Calculated properties

According to optB88-vdW, Sr2SbSnP (P21/m) has a theoretical VBM–CBM gap of 0.41 eV.
At the HSE06 level, Cs2Cd2SPo2 (C2/m) shows a theoretical maximum gap around the Fermi energy of 1.833 eV and a theoretical gap between the highest occupied and lowest unoccupied levels of 1.833 eV.
According to HSEsol, CaZnOS (P63mc) has a theoretical minimum direct energy gap of 3.826 eV. When CaZnOS (P63mc) is measured, the optical gap is 4.5 eV (the peak of the host exciton's band, not its onset, at 10 K, by luminescence excitation spectroscopy, on a powder).
According to mBEEF, a nanosheet of Td-WTe2 (1L nanosheet) has a theoretical VBM–CBM gap of 0.00 eV. In experiments on WTe2 (1T' monolayer, Pmn21), the band gap is 0.06 eV (monolayer, film, doped, ARPES).
At the MACE-MPA-0 (machine-learned potential) level, V2Se3 (Cm) shows a GH of 21.88 GPa, a polycrystalline Young's modulus (Hill) of 52.71 GPa, a Poisson's ratio (Hill) of 0.205, a longitudinal wave velocity of the polycrystalline aggregate of 3.263 km s⁻¹, an isotropic aggregate VS of 1.988 km s⁻¹ and a ΘD (elastic) of 239.6 K.
At the LDA level, a thin film exposing the (100) face of MoAlSb (approx. thickness 9 Å, In instead of the outermost Al) shows a near-Fermi-level density of states (DOS, window half-width ≈ 0.2 eV) of 0.715 states/eV per atom.
At the r2SCAN level, the (100) surface of K4AgCl5 (I4) (9.5 Å thick) shows a γ_surf of 0.20 J/m².
According to LDA, a Ga_Ge center (site 1 of 2) in Ag4CdGe2S7 (Cc) (1-in-4 replacement) (remark: doubtful: it includes the strain energy of another functional's geometry) has a ΔE_sub of -0.28 eV.
At the MACE-MPA-0 (machine-learned potential) level, an As_Te center (site 4 of 4) in Pb7SSe2Te4 (P1) (1-in-8 replacement) shows a ΔE_sub of 1.15 eV.
At the r2SCAN level, Sc5Bi4Se (I4/mmm) shows an average volume per atom of 25.8 Å³/atom.
According to HSE06, the (001) surface of Ir8Rh2Co (C2/m) (11.6 Å thick) has a theoretical VBM–CBM gap of 0.00 eV.
At the HSE06 level, C substituting for N (site 2 of 2) in Mg3HfTi2N6 (C2/m) (1 in 18) (remark: doubtful: it includes the strain energy of another functional's geometry) shows a ΔE_sub of 4.42 eV.
According to PBEsol, a Zn_Ni center (next to 2 Co, 2 Mn, 6 Ni and 2 Pd) in MnCoPd3Ni3 (P4mm) (1-in-12 replacement) has a ΔE_sub of -0.43 eV.
At the HISS level, a nanosheet of Li2HfCl6 (R-3) (2L) shows a theoretical VBM–CBM gap of 6.41 eV.
At the r2SCAN level, UNiSb2 (P4/nmm) shows a magnetic moment of 0.50 μB/atom.
According to OFR2, the (0001) surface of CoPt2Al4 (R-3m) (20.3 Å thick) (remark: doubtful) has a workfunction of 4.21 eV.